{"compound": "magnesium cadmium zinc selenide (Mg₂CdZnSe₄)", "space_group": "Pm, No. 6", "system": "+2% uniaxial strain along [100]", "method": "r²SCAN+D3(BJ)", "atomic volume [Å3/atom]": 25.8}
{"compound": "InP (indium phosphide)", "system": "-4.5% biaxial strain in the (001) plane", "experiment": "unstrained InP (zinc blende, F-43m): highest zone-centre phonon 305 cm⁻¹ (single crystal, 300 K, Raman scattering)", "method": "PBE", "remark": "without LO-TO splitting", "top zone-centre optical mode [1/cm]": 308}
{"compound": "CoNiAl", "space_group": "P3m1", "method": "EAM (force field)", "remark": "doubtful: it relaxed to a cell whose proportions differ from the given one's by over 8%", "bulk elastic modulus [GPa]": 88}
{"compound": "ScSbSeTe2", "system": "sheet", "method": "GLLB-SC", "computed smallest direct gap [eV]": 1.880}